Computed values

[PET-OMAD-S (machine-learned potential)] wurtzite HgTe (P63mc): bulk modulus K = 38 GPa [experiment: HgTe (F-43m): bulk modulus = 47.59 GPa]
[DFT (PBEsol)] GaB₃P₄ (P4̄3m): bulk modulus K = 139 GPa
[DFT (PBEsol)] NaTl-type LiZn: bulk modulus K = 48 GPa
[MS2] niobium metal (Nb): bulk modulus K = 187 GPa [experiment: bulk modulus = 170.2 GPa (300 K)]
[PET-OMAD-S (machine-learned potential)] potassium thallium oxide (KTlO₂) (R3̄m): bulk modulus K = 78 GPa
[DFT (PBEsol)] TiAg₂Al intermetallic (P4mm): bulk modulus K = 121 GPa
[CHGNet 0.3.0 (machine-learned potential)] Ru₃Mo intermetallic (Pm3̄m): bulk modulus K = 268 GPa
[DFT (PBEsol)] GaBNP (P3m1), (0001) in-plane biaxial strain of +2.4%: bulk modulus K = 140 GPa
[DFT (PBEsol)] RuIrPtCu intermetallic (P3m1): bulk modulus K = 279 GPa
[DFT (PBEsol)] hafnium tungsten niobium carbide (HfWNbC₃) (P3m1): bulk modulus K = 318 GPa
[PET-OMAD-S (machine-learned potential)] AuCuAl₂ intermetallic (P2/m): bulk modulus K = 120 GPa
[DFT (PBEsol)] hafnium magnesium boride (Hf₂MgB₆) (R3̄m): bulk modulus K = 226 GPa
[DFT (PBEsol)] cesium sodium indium fluoride (Cs₂NaInF₆) (Fm3̄m): bulk modulus K = 39 GPa
[PBE+D3(BJ)] 2H-SnS2 (P-3m1): bulk modulus K = 36 GPa [experiment: bulk modulus = 29 GPa (berndtite, single crystal, linear P-V fit to 5 GPa, static compression)]
[DFT (PBEsol)] NaCl-type sodium bromide: bulk modulus K = 22 GPa [experiment: bulk modulus = 22.6 GPa (4.2 K)]
[DFT (r2SCAN)] Au₂CuAl intermetallic (I4̄m2): bulk modulus K = 154 GPa
[DFT (PBEsol)] NbAs (I41md): bulk modulus K = 178 GPa [experiment: bulk modulus = 179.6 GPa (tetragonal, powder, 300 K, high-pressure XRD)]
[DFT (PBEsol)] calcium magnesium germanide (CaMg₇Ge₄) (P4̄3m): bulk modulus K = 50 GPa
[DFT (PBEsol)] YLi₂B₂C (I4/mmm): bulk modulus K = 82 GPa
[PBE+D3] In2PSb (P-4m2): bulk modulus K = 49 GPa
[DFT-LDA] rock salt barium monoxide (Fm3̄m), at p = 6 GPa: bulk modulus K = 113 GPa [experiment: BaO (Fm-3m) at ambient pressure: bulk modulus = 68.5 GPa]
[DFT (PBEsol)] Ru₃Rh intermetallic (Pm3̄m): bulk modulus K = 333 GPa
[DFT (PBEsol)] L12 AlCu3 (Pm-3m): bulk modulus K = 150 GPa
[DFT (PBE)] bcc tantalum metal: bulk modulus K = 203 GPa [experiment: bulk modulus = 193 GPa]
[DFT (PBEsol)] wurtzite mercuric selenide: bulk modulus K = 51 GPa [experiment: HgSe (zincblende, F-43m): bulk modulus = 50 GPa]
[DFT (PBEsol)] alpha-WB (I41/amd): bulk modulus K = 362 GPa [experiment: bulk modulus = 381 GPa (powder, radial X-ray diffraction in a diamond anvil cell to 36 GPa)]
[PET-OMAD-S (machine-learned potential)] strontium hydride bromide (SrHBr) (P4/nmm): bulk modulus K = 36 GPa
[PET-OMAD-S (machine-learned potential)] D022 vanadium trialuminide (I4/mmm): bulk modulus K = 115 GPa
[PET-OMAD-S (machine-learned potential)] molybdenum tungsten carbide (MoWC₂) (P3̄m1): bulk modulus K = 359 GPa [experiment: Mo0.5W0.5C (alloy, P-6m2): bulk modulus = 399.9 GPa (in situ high-pressure XRD)]
[PET-OMAD-S (machine-learned potential)] fluorite-type copper dialuminide: bulk modulus K = 99 GPa [experiment: CuAl2 (I4/mcm): bulk modulus = 117 GPa (powder, equation of state fit)]
[DFT (PBEsol)] α-magnesium antimonide, at p = 2 GPa: bulk modulus K = 54 GPa [experiment: Mg3Sb2 (trigonal CaAl2Si2-type, P-3m1) at ambient pressure: bulk modulus = 38 GPa (300 K, equation of state fit to powder XRD)]
[PET-OMAD-S (machine-learned potential)] titanium niobium carbide (TiNbC₂) (I4₁/amd): bulk modulus K = 255 GPa